Simulation summary

YLuNb2O8 in #8 | HSE06 hybrid DFT (remark: without LO-TO splitting) | highest phonon wavenumber at q = 0 (without LO–TO splitting) 875 cm^-1
Pb3GeO4 in #107 | MACE-MPA-0 (machine-learned potential) (remark: without LO-TO splitting) | highest phonon wavenumber at q = 0 (without LO–TO splitting) 460 cm^-1
GaAlN2 in #115 | r2SCAN meta-GGA (remark: without LO-TO splitting) | highest phonon wavenumber at q = 0 (without LO–TO splitting) 792 cm^-1
ScIrGa2 in #63 | PET-OMat-S (machine-learned potential) (remark: without LO-TO splitting) | highest phonon wavenumber at q = 0 (without LO–TO splitting) 222 cm^-1
AgGeTaO5 in #15 | DFT (PBEsol) (remark: without LO-TO splitting) | highest phonon wavenumber at q = 0 (without LO–TO splitting) 919 cm^-1
SrHg2As2 in R-3m | DFT (PBEsol) (remark: without LO-TO splitting) | highest phonon wavenumber at q = 0 (without LO–TO splitting) 168 cm^-1
NbInPb in Cmcm, on the lattice of NbInSn | r2SCAN meta-GGA (remark: without LO-TO splitting) | highest phonon wavenumber at q = 0 (without LO–TO splitting) 207 cm^-1
Hf3Zn2Ga in #123 | DFT (PBEsol) (remark: without LO-TO splitting) | highest phonon wavenumber at q = 0 (without LO–TO splitting) 200 cm^-1
Rb2PdHg2Cl8 in #12, applied [010]–[001] shear of +0.75% | DFT (PBEsol) (remark: without LO-TO splitting) | highest phonon wavenumber at q = 0 (without LO–TO splitting) 341 cm^-1
Mg2Pb2SSe3 in #156 | r2SCAN meta-GGA (remark: without LO-TO splitting) | highest phonon wavenumber at q = 0 (without LO–TO splitting) 332 cm^-1
Cu2InGaS4 in #82, ε_[110] = -1.5%, uniaxial | r2SCAN meta-GGA (remark: without LO-TO splitting) | highest phonon wavenumber at q = 0 (without LO–TO splitting) 344 cm^-1
RbBiIn2Cl6 in #146 | r2SCAN meta-GGA (remark: doubtful: it relaxed to a cell whose proportions differ from the given one's by over 8%; without LO-TO splitting) | highest phonon wavenumber at q = 0 (without LO–TO splitting) 250 cm^-1
Na2PdS2 in #71 | r2SCAN+D3(BJ) (remark: without LO-TO splitting) | highest phonon wavenumber at q = 0 (without LO–TO splitting) 337 cm^-1
AgCl3 in R-3m | vdW-DF-cx (remark: doubtful: it relaxed to a cell whose proportions differ from the given one's by over 8%; without LO-TO splitting) | highest phonon wavenumber at q = 0 (without LO–TO splitting) 266 cm^-1
InAl3N3As in Pm | DFT (PBEsol) (remark: without LO-TO splitting) | highest phonon wavenumber at q = 0 (without LO–TO splitting) 695 cm^-1
Cd3Hg2S5 in #160 | Stillinger-Weber (force field) (remark: without LO-TO splitting) | highest phonon wavenumber at q = 0 (without LO–TO splitting) 378 cm^-1
PbCdSSe in #160 | PET-MAD-S 1.6 (machine-learned potential) (remark: without LO-TO splitting) | highest phonon wavenumber at q = 0 (without LO–TO splitting) 207 cm^-1
V6Mo3ZnRu2 in #71 | r2SCAN meta-GGA (remark: without LO-TO splitting) | highest phonon wavenumber at q = 0 (without LO–TO splitting) 316 cm^-1
CdMgZnSSe2 in #9 | r2SCAN meta-GGA (remark: without LO-TO splitting) | highest phonon wavenumber at q = 0 (without LO–TO splitting) 340 cm^-1
Ti2RhAl3 in #156 | HSE06 hybrid DFT (remark: without LO-TO splitting) | highest phonon wavenumber at q = 0 (without LO–TO splitting) 341 cm^-1
Cs2Rb2OAt2 in #139 | HSE06 hybrid DFT (remark: without LO-TO splitting) | highest phonon wavenumber at q = 0 (without LO–TO splitting) 247 cm^-1
TlNiF6 in #148 | DFT (PBEsol) (remark: without LO-TO splitting) | highest phonon wavenumber at q = 0 (without LO–TO splitting) 514 cm^-1
Zr2N2O in I4/mmm | vdW-DF3-opt1 (remark: without LO-TO splitting) | highest phonon wavenumber at q = 0 (without LO–TO splitting) 752 cm^-1
MoTi2SiC4 in #156 | r2SCAN meta-GGA (remark: without LO-TO splitting) | highest phonon wavenumber at q = 0 (without LO–TO splitting) 788 cm^-1
In3GaP3As in Cm | HSE06 hybrid DFT (remark: without LO-TO splitting) | highest phonon wavenumber at q = 0 (without LO–TO splitting) 354 cm^-1
Ni2AlGa in #123, in the unit cell of Pd2AlGa | r2SCAN meta-GGA (remark: without LO-TO splitting) | highest phonon wavenumber at q = 0 (without LO–TO splitting) 204 cm^-1
Ni2Al in Fd-3m, on the lattice of Ni2In | SevenNet-0 (machine-learned potential) (remark: without LO-TO splitting) | highest phonon wavenumber at q = 0 (without LO–TO splitting) 302 cm^-1
FrCdCl3 in #221 | SG4 (remark: without LO-TO splitting) | highest phonon wavenumber at q = 0 (without LO–TO splitting) 220 cm^-1
orthorhombic tridymite (SiO2) in #20 | DFT (PBEsol) (remark: without LO-TO splitting) | highest phonon wavenumber at q = 0 (without LO–TO splitting) 1234 cm^-1; vs measured: SiO2 (P42/mnm): highest zone-centre phonon = 966.2 cm⁻¹ (Raman)
ZnPt2Si2 in #12 | rev-vdW-DF2 (remark: without LO-TO splitting) | highest phonon wavenumber at q = 0 (without LO–TO splitting) 445 cm^-1
PdTe2 in #58 | optB88-vdW (remark: without LO-TO splitting) | highest phonon wavenumber at q = 0 (without LO–TO splitting) 149 cm^-1
BaAsF in #63, -1% isotropic strain within the (001) plane | r2SCAN meta-GGA (remark: without LO-TO splitting) | highest phonon wavenumber at q = 0 (without LO–TO splitting) 251 cm^-1